Formula	Space group	Case	Theory	Remark	Result	measured
MgFeIr2	Fm-3m, no. 225	(110) surface plane, slab thickness = 6.4 Å	hybrid DFT (HSE06)	-	magnetic moment 1.09 μB per atom	-
ordered AlAs0.6Sb0.4	R3m, no. 160	neutral As monovacancy (V_As) (site 2 of 3), pure-element reservoirs, 40-atom supercell	DFT-PBEsol	-	energy of formation 3.27 eV	-
Mg2SiTe4	I-42m, no. 121	Sb substituting for Te (Sb_Te), site fraction 1/20	AM05	-	net μ_spin per cell 0.999 Bohr magnetons; highest spin magnetic moment among all atomic sites 0.290 Bohr magnetons	-
indium orthovanadate-I	-	Mn substituting for In (Mn_In) (site 2 of 2), site fraction 1/4	RS-DDH	doubtful	calculated largest eigenvalue gap in the neighborhood of the Fermi level 3.335 eV	-
Y3Pd3Ag2	P63/mcm, no. 193	-	BEEF-vdW	doubtful: it includes the strain energy of another functional's geometry	formation enthalpy -0.58 eV/atom	-
ordered MgYRh2Sn1.5Si0.5	Cm, no. 8	-	DFT-PBEsol	-	formation enthalpy -0.74 eV/atom	-
ordered WRu3Si1.5Ge0.5	I4mm, no. 107	-	DFT-PBEsol	-	DOS within ~0.4 eV of EF 0.444 states/eV per atom; alloy formation enthalpy from the P4/mmm parent compounds WRu3Si2 and WRu3Ge2 9.312 meV atom⁻¹	-
ordered MnCo2Si0.5Ge0.5	P4/mmm, no. 123	-	BEEF-vdW	-	DOS within ~0.4 eV of EF 0.342 states/eV per atom; spin polarization near EF 77.65 %; highest spin magnetic moment among all atomic sites 3.079 Bohr magnetons	-
NdIrP	I41md, no. 109	(110) surface plane, slab thickness = 4.3 Å	DFT (r2SCAN)	-	specific surface energy 1.20 J m⁻²	-
InSnSb	P3m1	(11-20) surface, 10.7 Å film	r2SCAN+SOC	-	DOS within ~0.2 eV of EF 0.405 states/eV per atom	-
ZrIn2	-	(001)-oriented film, thickness ≈ 14 Å, Al substituted for the outermost In	HISS	-	vacuum work function 3.97 eV	-
ScZrN2	P4/mmm, no. 123	(110) surface plane, slab thickness = 9.0 Å	r2SCAN+SOC	-	specific surface energy 1.50 J m⁻²	-
Ba2AuSe	Cmcm, no. 63	(001) surface plane, slab thickness = 11.8 Å	hybrid DFT (HSE06)	-	calculated band gap 0.00 eV	-
Nb2Zr2B3	C2/m	-	hybrid DFT (HSE06)	-	DOS within ~0.4 eV of EF 0.277 states/eV per atom; arithmetic mean of the Voigt and Reuss shear moduli 112.6 GPa; Young's modulus (Voigt–Reuss–Hill average) 277.1 GPa; highest Γ-point phonon frequency of the simulation cell 642.9 cm⁻¹; Poisson's ratio (Hill) 0.231; polycrystalline longitudinal sound velocity 7.066 km s⁻¹	-
Sr3Ga4	Immm, no. 71	-	PET-OMat-S (machine-learned potential)	without LO-TO splitting	highest-frequency Γ mode without LO–TO splitting 179 cm⁻¹	-
AgNi2AsO6	R3	-	DFT (r2SCAN)	-	length of lattice vector a 4.953 Å; length of lattice vector c 14.50 Å	-
Sc4Rh3Cu	P4/mmm	(110) surface, 6.7 Å film	DFT (r2SCAN)	doubtful	DOS within ~0.2 eV of EF 0.542 states/eV per atom	-
ScV4Ru5	P4/mmm, no. 123	(110) surface plane, slab thickness = 6.4 Å	HISS	doubtful: it includes the strain energy of another functional's geometry	specific surface energy 2.48 J m⁻²	-
B2 PdAl	-	Si substituting for Pd (Si_Pd), site fraction 1/16	HSE12s	-	DOS within ~0.4 eV of EF 0.239 states/eV per atom	-
ordered LiGaSe0.5S1.5	C2, no. 5	-	hybrid DFT (HSE06)	-	calculated band gap 3.96 eV	-
SnGe5	P21, no. 4	In substituting for Ge (In_Ge) (site 5 of 5), site fraction 1/20	revTPSS	doubtful: it includes the strain energy of another functional's geometry	substitutional energy 0.63 eV	-
ordered BiSbS1.5Te1.5	Pm, no. 6	two-dimensional structure, layer count 1	HSEsol+SOC	-	average electron effective mass 0.18 mₑ	-
Zr2HfSiO8	I-4, no. 82	-	hybrid DFT (HSE06)	doubtful: it includes the strain energy of another functional's geometry	alloy formation enthalpy from the I41/a parent compounds ZrHfO4 and ZrSiO4 -5.625 meV atom⁻¹	-
M-YTaO4	C2/c	Br substituting for O (3-fold site), 1 in 16	LAK	-	net μ_spin per cell 1 Bohr magnetons	-
SrLaAgSSe2	Cmcm, no. 63	As substituting for Se (As_Se), site fraction 1/12	EV93	doubtful	calculated largest eigenvalue gap in the neighborhood of the Fermi level 1.569 eV	-
La2Pd2Te	P4/mbm, no. 127	-	mBEEF	-	DOS within ~0.2 eV of EF 0.322 states/eV per atom	-
ordered RuGe0.5Si0.5	P21, no. 4	(100) surface plane, slab thickness = 9.5 Å	DFT (LDA)	-	vacuum work function 4.88 eV	-
Ag4Cu8O15F	P1, no. 1	-	DFT (r2SCAN)	-	length of lattice vector a 6.320 Å; unit-cell parameter b 6.347 Å; length of lattice vector c 7.856 Å	-
CdSnO3 (cadmium metastannate)	R3c, no. 161	(11-20) surface plane, slab thickness = 5.5 Å	GAM	-	E_vac − E_CBM 4.93 eV	-
BaPtAl6	P4/mmm	neutral Al vacancy (9-fold site), 32-atom cell	DFT-PBEsol	-	DOS within ~0.4 eV of EF 0.361 states/eV per atom	-
CdSe	P42/mnm	(001) surface, 6.5 Å film	DFT-PBEsol	-	ionization potential (IP) 5.54 eV	CdSe (P63mc): ionisation energy = 6.62 eV (photoemission)
RaSr2S3	P-3m1, no. 164	neutral Ra monovacancy (V_Ra), supercell of 24 atoms	DFT (LDA)	doubtful: the moment doesn't fit the electron count, so bands are partly filled on this k-mesh	calculated largest eigenvalue gap in the neighborhood of the Fermi level 2.244 eV; calculated electronic gap between occupied and empty levels 0.000 eV	-